Compound; Space group; Case; measured; Functional; Transverse speed of sound in a polycrystal [km/s]; Elastic Debye temperature [K]
orthorhombic SnAlLiSc; Pmmm; in the ScAgAlSn lattice; -; HSE06; 3.424; 416.6
triclinic AlZn2NaSe4; P1; -; -; PET-OMAD-S (machine-learned potential); 1.788; 206.8
tetragonal ZnNi9Sb2; I4/mmm; ordered I4/mmm structure with 67% unlike-atom pairs; -; PET-OMat-S (machine-learned potential); 2.786; 401.3
InScN2; Pmc21; -; -; PBEsol; 2.880; 393.2
triclinic Li2NaCs2Br5; P1; P1 site ordering; -; PET-OMat-S (machine-learned potential); 1.288; 131.6
NaLi3PtO4; P1; -; -; MACE-MPA-0 (machine-learned potential); 2.252; 325.6
orthorhombic Lu3Si5N9O; Pbcm; -; -; PBEsol; 4.137; 605.1
orthorhombic TiMgO3; Cmcm; in the MgSiO3 lattice; "unstrained TiMgO3 (R-3): Debye temperature = 687 K (from elastic constants, from the density and sound velocities measured by Liebermann); unstrained TiMgO3 (ilmenite structure, R-3): transverse speed of sound = 4.49 km/s (polycrystal)"; r²SCAN; 5.371; 893.2
tetragonal Ir6AgNi; P4/mmm; in the PtAgIr6 lattice; -; HSE06; 2.415; 330.3
tetragonal Y4Eu4Ba; I4/mmm; -; -; PBEsol; 1.565; 158.7
monoclinic NiCr3P4; Cc; -; -; PET-OMat-S (machine-learned potential); 4.208; 599.5
cubic Nb; Fd-3m; -; Nb (bcc, Im-3m): transverse speed of sound = 2100 m/s, Debye temperature = 275 K (298 K); HISS; 2.385; 303.6
triclinic SnCdCu2S2Se2; P1; ordered P1 structure with 50% unlike-atom pairs; -; PET-MAD-S 1.6 (machine-learned potential); 2.058; 242.6
orthorhombic Zn2Cd2SeTe3; Pmm2; -; -; PET-OMat-S+D3(BJ) (machine-learned potential); 1.745; 188.0
cubic Sc4GeTe3; Pm-3m; ordered Immm structure with 50% unlike-atom pairs; -; MACE-MPA-0 (machine-learned potential); 2.651; 301.8
Mo4IrCoSi2; P-4m2; -; -; PBEsol; 2.446; 344.1